DFT results

Task: estimate the r²SCAN result for GaAlO3 (space group Pna2_1, no. 33) (600 K).
Answer: lattice thermal conductivity 2.0 W/(m·K), isotopically pure lattice thermal conductivity 2.0 W/(m·K), lattice thermal conductivity including grain-boundary scattering (100 nm grains) 1.9 W/(m·K), phononic thermal diffusivity 0.50 mm²/s, CV per unit volume 3.91 MJ/(m³ K) and mode-heat-capacity-weighted average anharmonic linewidth as a percentage of frequency 6.6

Q: What does r2SCAN+U give for NiZrTeO6 (space group P-31c, no. 163) (600 K)?
A: The κL,a is 2.5 W/(m·K), the phonon thermal conductivity along b is 2.5 W/(m·K) and the lattice thermal conductivity along the c axis is 2.2 W/(m·K).

Task: estimate the r²SCAN result for BiScIn2O6 (space group R3) (at 600 K).
Answer: lattice thermal conductivity 2.4 W/(m·K), isotopically pure lattice thermal conductivity 2.4 W/(m·K), lattice thermal conductivity including grain-boundary scattering (100 nm grains) 1.9 W/(m·K), phononic thermal diffusivity 0.81 mm²/s, CV per unit volume 2.95 MJ/(m³ K) and mode-heat-capacity-weighted average anharmonic linewidth as a percentage of frequency 7.1

Q: What does r2SCAN+rVV10 give for LiTl2CuSe4 (space group I-4, no. 82) (300 K)?
A: The lattice thermal conductivity is 2.8 W/(m·K), the isotopically pure lattice thermal conductivity is 2.8 W/(m·K), the lattice thermal conductivity including grain-boundary scattering (100 nm grains) is 1.4 W/(m·K), the phononic thermal diffusivity is 1.9 mm²/s, the CV per unit volume is 1.51 MJ/(m³ K) and the mode-heat-capacity-weighted average anharmonic linewidth as a percentage of frequency is 2.5.

Q: What does r²SCAN give for Mn2RhSe4 (space group Cm, no. 8) (300 K) (remark: metallic, and in good metals electrons carry most of the heat; the lattice part leaves out scattering by electrons, so may be too high)?
A: The lattice thermal conductivity is 1.8 W/(m·K), the isotopically pure lattice thermal conductivity is 1.8 W/(m·K), the lattice thermal conductivity including grain-boundary scattering (100 nm grains) is 1.4 W/(m·K), the phononic thermal diffusivity is 0.89 mm²/s, the CV per unit volume is 1.97 MJ/(m³ K) and the mode-heat-capacity-weighted average anharmonic linewidth as a percentage of frequency is 2.8.

Q: What does r²SCAN give for VCoAs (space group Pnma, no. 62) (600 K)?
A: The lattice thermal conductivity is 7.3 W/(m·K), the isotopically pure lattice thermal conductivity is 7.3 W/(m·K), the lattice thermal conductivity including grain-boundary scattering (100 nm grains) is 5.6 W/(m·K), the phononic thermal diffusivity is 2.3 mm²/s, the CV per unit volume is 3.14 MJ/(m³ K) and the mode-heat-capacity-weighted average anharmonic linewidth as a percentage of frequency is 1.0.

Q: What does r2SCAN+rVV10 give for Rb6OTe2 (space group P-3m1) (at 300 K)?
A: The κL,a is 0.66 W/(m·K), the phonon thermal conductivity along b is 0.66 W/(m·K) and the lattice thermal conductivity along the c axis is 0.59 W/(m·K).

Task: estimate the r²SCAN result for ordered ZnSe0.75S0.25 (space group P-43m, no. 215) (600 K).
Answer: lattice thermal conductivity 7.3 W/(m·K), isotopically pure lattice thermal conductivity 7.4 W/(m·K), lattice thermal conductivity including grain-boundary scattering (100 nm grains) 3.8 W/(m·K), phononic thermal diffusivity 3.9 mm²/s, CV per unit volume 1.86 MJ/(m³ K) and mode-heat-capacity-weighted average anharmonic linewidth as a percentage of frequency 3.4

Task: estimate the r²SCAN result for Ca3Sn2O7 (space group Cmc2_1, no. 36) (600 K).
Answer: κL,a 2.5 W/(m·K), phonon thermal conductivity along b 2.8 W/(m·K) and lattice thermal conductivity along the c axis 2.9 W/(m·K)

Q: What does r2SCAN+U give for orthorhombic CrVO4 (600 K)?
A: The lattice thermal conductivity is 13 W/(m·K), the isotopically pure lattice thermal conductivity is 13 W/(m·K), the lattice thermal conductivity including grain-boundary scattering (100 nm grains) is 8.6 W/(m·K), the phononic thermal diffusivity is 3.9 mm²/s, the CV per unit volume is 3.23 MJ/(m³ K) and the mode-heat-capacity-weighted average anharmonic linewidth as a percentage of frequency is 1.6.

Q: What does r2SCAN+rVV10 give for ZrGeSeS3 (space group Cmc2_1, no. 36) (300 K)?
A: The κL,a is 22 W/(m·K), the phonon thermal conductivity along b is 1.6 W/(m·K) and the lattice thermal conductivity along the c axis is 5.6 W/(m·K).

Q: What does r2SCAN+rVV10 give for WMoSe4 (space group P-6m2) (at 300 K)?
A: The lattice thermal conductivity is 35 W/(m·K), the isotopically pure lattice thermal conductivity is 38 W/(m·K), the lattice thermal conductivity including grain-boundary scattering (100 nm grains) is 15 W/(m·K), the phononic thermal diffusivity is 19 mm²/s, the CV per unit volume is 1.84 MJ/(m³ K) and the mode-heat-capacity-weighted average anharmonic linewidth as a percentage of frequency is 0.26.

Q: What does r2SCAN+U give for CuFeF6 (space group R-3) (at 600 K)?
A: The κL,a is 4.0 W/(m·K), the phonon thermal conductivity along b is 4.0 W/(m·K) and the lattice thermal conductivity along the c axis is 5.9 W/(m·K).

Q: What does r²SCAN give for Li3BS3 (space group Pnma, no. 62) (600 K)?
A: The κL,a is 1.6 W/(m·K), the phonon thermal conductivity along b is 1.4 W/(m·K) and the lattice thermal conductivity along the c axis is 1.5 W/(m·K).

Q: What does r²SCAN give for BaSi2P2 (space group P42mc) (at 300 K)?
A: The κL,a is 3.3 W/(m·K), the phonon thermal conductivity along b is 3.3 W/(m·K) and the lattice thermal conductivity along the c axis is 3.5 W/(m·K).

Task: estimate the r2SCAN+rVV10 result for RbTbS2 (space group R-3m, no. 166) (600 K).
Answer: lattice thermal conductivity 2.1 W/(m·K), isotopically pure lattice thermal conductivity 2.1 W/(m·K), lattice thermal conductivity including grain-boundary scattering (100 nm grains) 1.7 W/(m·K), phononic thermal diffusivity 1.4 mm²/s, CV per unit volume 1.50 MJ/(m³ K) and mode-heat-capacity-weighted average anharmonic linewidth as a percentage of frequency 3.8

Task: estimate the r2SCAN+U result for Ba4NiSbO8 (space group Cmmm, no. 65) (600 K).
Answer: lattice thermal conductivity 2.4 W/(m·K), isotopically pure lattice thermal conductivity 2.4 W/(m·K), lattice thermal conductivity including grain-boundary scattering (100 nm grains) 2.0 W/(m·K), phononic thermal diffusivity 0.96 mm²/s, CV per unit volume 2.54 MJ/(m³ K) and mode-heat-capacity-weighted average anharmonic linewidth as a percentage of frequency 5.3

Q: What does r2SCAN+rVV10 give for Sr2ZnBiN (space group P2_1/m, no. 11) (300 K)?
A: The lattice thermal conductivity is 2.2 W/(m·K), the isotopically pure lattice thermal conductivity is 2.2 W/(m·K), the lattice thermal conductivity including grain-boundary scattering (100 nm grains) is 1.5 W/(m·K), the phononic thermal diffusivity is 1.4 mm²/s, the CV per unit volume is 1.51 MJ/(m³ K) and the mode-heat-capacity-weighted average anharmonic linewidth as a percentage of frequency is 2.6.

Task: estimate the r2SCAN+rVV10 result for VSe3 (space group P2_1/m, no. 11) (300 K).
Answer: κL,a 0.86 W/(m·K), phonon thermal conductivity along b 8.1 W/(m·K) and lattice thermal conductivity along the c axis 1.1 W/(m·K)

Task: estimate the r2SCAN+U result for MnFeSi2O6 (space group C2/c, no. 15) (600 K).
Answer: lattice thermal conductivity 2.7 W/(m·K), isotopically pure lattice thermal conductivity 2.7 W/(m·K), lattice thermal conductivity including grain-boundary scattering (100 nm grains) 2.4 W/(m·K), phononic thermal diffusivity 0.86 mm²/s, CV per unit volume 3.17 MJ/(m³ K) and mode-heat-capacity-weighted average anharmonic linewidth as a percentage of frequency 4.9

Q: What does r2SCAN+U give for FeGaRuO6 (space group P-31c, no. 163) (600 K) (remark: metallic, and in good metals electrons carry most of the heat; the lattice part leaves out scattering by electrons, so may be too high)?
A: The lattice thermal conductivity is 2.7 W/(m·K), the isotopically pure lattice thermal conductivity is 2.7 W/(m·K), the lattice thermal conductivity including grain-boundary scattering (100 nm grains) is 2.3 W/(m·K), the phononic thermal diffusivity is 0.71 mm²/s, the CV per unit volume is 3.75 MJ/(m³ K) and the mode-heat-capacity-weighted average anharmonic linewidth as a percentage of frequency is 5.4.

Q: What does r²SCAN give for In4Sn3O12 (space group P1, no. 1) (300 K)?
A: The κL,a is 3.3 W/(m·K), the phonon thermal conductivity along b is 3.2 W/(m·K) and the lattice thermal conductivity along the c axis is 3.3 W/(m·K).

Task: estimate the r2SCAN+U result for Sr2CoRuO6 (space group C2/m) (at 600 K).
Answer: κL,a 2.0 W/(m·K), phonon thermal conductivity along b 2.4 W/(m·K) and lattice thermal conductivity along the c axis 2.4 W/(m·K)

Q: What does r²SCAN give for PtGaTaO6 (space group P4_2nm, no. 102) (300 K)?
A: The lattice thermal conductivity is 14 W/(m·K), the isotopically pure lattice thermal conductivity is 14 W/(m·K), the lattice thermal conductivity including grain-boundary scattering (100 nm grains) is 7.7 W/(m·K), the phononic thermal diffusivity is 5.1 mm²/s, the CV per unit volume is 2.79 MJ/(m³ K) and the mode-heat-capacity-weighted average anharmonic linewidth as a percentage of frequency is 1.3.

Q: What does r2SCAN+rVV10 give for AlPSe (space group C2/m, no. 12) (300 K)?
A: The lattice thermal conductivity is 12 W/(m·K), the isotopically pure lattice thermal conductivity is 12 W/(m·K), the lattice thermal conductivity including grain-boundary scattering (100 nm grains) is 6.9 W/(m·K), the phononic thermal diffusivity is 7.6 mm²/s, the CV per unit volume is 1.53 MJ/(m³ K) and the mode-heat-capacity-weighted average anharmonic linewidth as a percentage of frequency is 0.84.

Task: estimate the r²SCAN result for pyrochlore Cd2Sb2O7 (600 K).
Answer: lattice thermal conductivity 3.1 W/(m·K), isotopically pure lattice thermal conductivity 3.1 W/(m·K), lattice thermal conductivity including grain-boundary scattering (100 nm grains) 2.5 W/(m·K), phononic thermal diffusivity 1.0 mm²/s, CV per unit volume 3.09 MJ/(m³ K) and mode-heat-capacity-weighted average anharmonic linewidth as a percentage of frequency 4.1

Task: estimate the r²SCAN result for RbAu(IO3)4 (space group C2, no. 5) (600 K).
Answer: κL,a 0.78 W/(m·K), phonon thermal conductivity along b 0.40 W/(m·K) and lattice thermal conductivity along the c axis 0.83 W/(m·K)

Task: estimate the r²SCAN result for ilmenite-type CdTiO3 (300 K).
Answer: lattice thermal conductivity 6.1 W/(m·K), isotopically pure lattice thermal conductivity 6.2 W/(m·K), lattice thermal conductivity including grain-boundary scattering (100 nm grains) 3.8 W/(m·K), phononic thermal diffusivity 2.2 mm²/s, CV per unit volume 2.74 MJ/(m³ K) and mode-heat-capacity-weighted average anharmonic linewidth as a percentage of frequency 2.9

Task: estimate the r2SCAN+rVV10 result for Fe2TaTe3 (space group P2_1/m, no. 11) (600 K) (remark: metallic, and in good metals electrons carry most of the heat; the lattice part leaves out scattering by electrons, so may be too high).
Answer: lattice thermal conductivity 1.4 W/(m·K), isotopically pure lattice thermal conductivity 1.4 W/(m·K), lattice thermal conductivity including grain-boundary scattering (100 nm grains) 1.1 W/(m·K), phononic thermal diffusivity 0.80 mm²/s, CV per unit volume 1.72 MJ/(m³ K) and mode-heat-capacity-weighted average anharmonic linewidth as a percentage of frequency 4.2

Q: What does r2SCAN+U give for MnSnSb2O8 (space group Cmmm, no. 65) (300 K)?
A: The lattice thermal conductivity is 26 W/(m·K), the isotopically pure lattice thermal conductivity is 26 W/(m·K), the lattice thermal conductivity including grain-boundary scattering (100 nm grains) is 14 W/(m·K), the phononic thermal diffusivity is 9.8 mm²/s, the CV per unit volume is 2.61 MJ/(m³ K) and the mode-heat-capacity-weighted average anharmonic linewidth as a percentage of frequency is 0.93.

Task: estimate the r²SCAN result for MgSc2O4 (space group Fd-3m, no. 227) (600 K).
Answer: lattice thermal conductivity 10 W/(m·K), isotopically pure lattice thermal conductivity 10 W/(m·K), lattice thermal conductivity including grain-boundary scattering (100 nm grains) 6.7 W/(m·K), phononic thermal diffusivity 3.2 mm²/s, CV per unit volume 3.21 MJ/(m³ K) and mode-heat-capacity-weighted average anharmonic linewidth as a percentage of frequency 2.7

Q: What does r²SCAN give for tetragonal Cu3AsS4 (300 K)?
A: The lattice thermal conductivity is 5.2 W/(m·K), the isotopically pure lattice thermal conductivity is 5.2 W/(m·K), the lattice thermal conductivity including grain-boundary scattering (100 nm grains) is 2.8 W/(m·K), the phononic thermal diffusivity is 2.5 mm²/s, the CV per unit volume is 2.09 MJ/(m³ K) and the mode-heat-capacity-weighted average anharmonic linewidth as a percentage of frequency is 3.4.
In experiments on Cu3AsS4 (Pmn21), the thermal conductivity is 3.02 W/(m K) (300 K).